First-principles data

crystal	symmetry	case	theory	calculated band gap [eV]	measured
MoN	P6_3/mmc, no. 194	(11-20) in-plane biaxial strain of -1.5%, no out-of-plane cell relaxation	DFT-HSE06	0.0	unstrained MoN (P63mc): band gap = 0 eV (a metal, no gap)